Calculated properties

PBE+D3(BJ) run on 1T-SnSe2 [P-3m1], +1.5% uniaxial strain along [1-100], other dimensions held (remark: without LO-TO splitting) finished: highest Γ-point phonon frequency = 238 cm-1
PBE+D4 run on Bi1 In1 Se3, isolated sheet, in-plane εxx = εyy = +1.6% (remark: without LO-TO splitting) finished: highest Γ-point phonon frequency = 187 cm-1
PET-MAD-S 1.6 (machine-learned potential) run on Cs1 Sb1 Se2 [P2/c, monoclinic] (remark: without LO-TO splitting) finished: highest Γ-point phonon frequency = 225 cm-1
PET-OMat-S (machine-learned potential) run on GeSiO4 [Cmmm], -1% uniaxial strain along [001] (remark: without LO-TO splitting) finished: highest Γ-point phonon frequency = 843 cm-1
PBE+D3(BJ) run on InGaO3 [R-3] (remark: without LO-TO splitting) finished: highest Γ-point phonon frequency = 625 cm-1
LDA run on B1 indium nitride (remark: without LO-TO splitting) finished: highest Γ-point phonon frequency = 286 cm-1 [observed: InN (F-43m): highest zone-centre phonon 457 cm⁻¹ (film, Raman scattering)]
PET-OMat-S (machine-learned potential) run on ordered Sn₀.₅Ge₀.₅Se₂ [P2₁/c, monoclinic] (remark: without LO-TO splitting) finished: highest Γ-point phonon frequency = 234 cm-1
MACE-MPA-0 (machine-learned potential) run on lithium indium oxide (LiInO₂) [R3̄m, rhombohedral] (remark: without LO-TO splitting) finished: highest Γ-point phonon frequency = 781 cm-1
MACE-MPA-0 (machine-learned potential) run on Ag1 Al2 Co1 [P4/mmm, tetragonal] (remark: not the ground state; without LO-TO splitting) finished: highest Γ-point phonon frequency = 345 cm-1
PET-OMat-S (machine-learned potential) run on Ga1 Sb2 Sc1 [C222₁, orthorhombic] (remark: without LO-TO splitting) finished: highest Γ-point phonon frequency = 228 cm-1
PET-OMAD-S (machine-learned potential) run on anti-NiAs-type niobium nitride, ε_biax = -3% in the (101̄0) plane, all other strains zero (remark: without LO-TO splitting) finished: highest Γ-point phonon frequency = 732 cm-1
PET-OMat-S (machine-learned potential) run on FePtGe2 [P21] (remark: without LO-TO splitting) finished: highest Γ-point phonon frequency = 276 cm-1
GFN1-xTB (tight binding) run on C1 Si5 Sn2 [Pm, monoclinic] (remark: without LO-TO splitting) finished: highest Γ-point phonon frequency = 653 cm-1
r²SCAN run on wurtzite gallium nitride [P6₃mc, hexagonal], (0001) biaxial strain, ε = -1% (remark: without LO-TO splitting) finished: highest Γ-point phonon frequency = 706 cm-1 [observed: unstrained GaN (P63mc): highest zone-centre phonon 692 cm⁻¹ (300 K, inelastic x-ray scattering)]
LDA run on Ag1 Ti2 [I4/mmm, tetragonal] (remark: without LO-TO splitting) finished: highest Γ-point phonon frequency = 301 cm-1
SevenNet-l3i5 (machine-learned potential) run on Al3 As2 Sb1 [P3m1, trigonal], fixed Ga₃As₂Sb cell (remark: without LO-TO splitting) finished: highest Γ-point phonon frequency = 366 cm-1
GFN1-xTB (tight binding) run on hcp silver, (0001) biaxial strain, ε = +1.5% (remark: without LO-TO splitting) finished: highest Γ-point phonon frequency = 168 cm-1
PBEsol run on Mg4 S2 Se1 Te1 [P3m1, trigonal] (remark: without LO-TO splitting) finished: highest Γ-point phonon frequency = 380 cm-1
PBEsol run on Ga2 Ge1 Te4 [I4̄m2, tetragonal] (remark: without LO-TO splitting) finished: highest Γ-point phonon frequency = 166 cm-1
PET-MAD-S 1.6 (machine-learned potential) run on Al1 Ga1 In2 Sb4 [P3m1, trigonal] (remark: without LO-TO splitting) finished: highest Γ-point phonon frequency = 314 cm-1
r²SCAN run on rhombohedral perovskite lanthanum aluminate (remark: without LO-TO splitting) finished: highest Γ-point phonon frequency = 767 cm-1
r²SCAN run on RbCdBr3 [Pm-3m] (remark: without LO-TO splitting) finished: highest Γ-point phonon frequency = 161 cm-1
PBEsol run on wurtzite zinc selenide [P6₃mc, hexagonal] (remark: without LO-TO splitting) finished: highest Γ-point phonon frequency = 218 cm-1 [observed: ZnSe (zinc blende, F-43m): highest zone-centre phonon 205 cm⁻¹ (powder, 300 K, Raman scattering)]
PBEsol run on tetragonal tungsten disilicide [I4/mmm, tetragonal], [001] axis strained uniaxially by +2% (remark: without LO-TO splitting) finished: highest Γ-point phonon frequency = 418 cm-1 [observed: WSi2 (I4/mmm): highest zone-centre phonon 450 cm⁻¹ (film, Raman scattering)]
rigid-ion Morse (force field) run on BST50 (BaSrTi₂O₆) [P4/mmm, tetragonal] (remark: without LO-TO splitting) finished: highest Γ-point phonon frequency = 697 cm-1
LDA run on hafnium germanate (HfGeO₄) [Cmmm, orthorhombic] (remark: without LO-TO splitting) finished: highest Γ-point phonon frequency = 821 cm-1
PBE run on Hf1 O6 Pb2 Ti1 [P4mm, tetragonal] (remark: without LO-TO splitting) finished: highest Γ-point phonon frequency = 747 cm-1
SevenNet-0 (machine-learned potential) run on Al1 Cu2 In1 O4 [C2/m, monoclinic], (001) biaxial strain, ε = +0.5% (remark: without LO-TO splitting) finished: highest Γ-point phonon frequency = 663 cm-1
PBE+D3(BJ) run on β-gallium(II) sulfide, (0001) biaxial strain, ε = +3% (remark: without LO-TO splitting) finished: highest Γ-point phonon frequency = 339 cm-1 [observed: unstrained GaS (hexagonal layered, P63/mmc): highest zone-centre phonon 360 cm⁻¹ (300 K, Raman spectroscopy)]
PET-OMat-S (machine-learned potential) run on Co2 Ni3 Si10 [I4/mmm, tetragonal] (remark: without LO-TO splitting) finished: highest Γ-point phonon frequency = 391 cm-1
PBE+D3(BJ) run on I1 Mg2 P1 [P3m1, trigonal] (remark: without LO-TO splitting) finished: highest Γ-point phonon frequency = 411 cm-1
PET-OMat-S (machine-learned potential) run on Ta3TiSi4 [Pm-3m] (remark: without LO-TO splitting) finished: highest Γ-point phonon frequency = 373 cm-1